First-principles data

GGA-PBEsol gives W<sub>3</sub>Ti (Immm, #71) a volume of 16 Å³/atom.

GGA-PBEsol gives InZrSeS (R3m, #160) an elastic constant C13 of 16.62 GPa, an elastic constant C33 of 67.66 GPa, an elastic constant C44 of 14.64 GPa, a Poisson's ratio (Hill average) of 0.268, a longitudinal speed of sound in a polycrystal of 3.583 km/s and a transverse speed of sound in a polycrystal of 2.017 km/s.

r²SCAN predicts that HfZrO4 (Pmn21) (+3% uniaxial strain along [100]) has a lowest optical phonon at the zone centre (negative if imaginary) of 79.90 cm⁻¹, a mean electronic relative permittivity of 5.521 and a long-wavelength refractive index (mean over directions) of 2.350.

r²SCAN gives CoSe (P6<sub>3</sub>/mmc, #194) a volume of 14 Å³/atom. In the lab, it shows a volume of 15.12 Å³/atom (diffraction).

r²SCAN gives Ga<sub>2</sub>MgS<sub>3</sub>Te (P1, #1) a static permittivity of 9.

r²SCAN gives GaCd<sub>3</sub>Au<sub>4</sub>Mg<sub>4</sub> (P-43m, #215) a lowest optical phonon at the zone centre (negative if imaginary) of 56.07 cm⁻¹.

HSE predicts that RuSrTeO<sub>6</sub> (P312, #149) (at 20 GPa) has a lattice constant a of 5.115 Å, a lattice constant c of 4.794 Å, a density of 6.302 g/cm³, a mean distance to the nearest neighbour of 1.952 Å, a shortest distance from Sr to its first shell of neighbours of 2.365 Å and a longest distance from Sr to its first shell of neighbours of 2.365 Å.

GGA-PBEsol gives GaAu<sub>2</sub>TiLa (I-4m2, #119) an elastic constant C33 of 134.2 GPa, an elastic constant C44 of 39.89 GPa, a Drude plasma energy (mean over directions) of 2.616 eV, a Drude plasma energy (in the basal plane) of 2.864 eV, a Drude plasma energy (along c) of 2.030 eV and a resistivity times mean free path, ρλ (mean over directions) of 18.92 10⁻¹⁶ Ω m².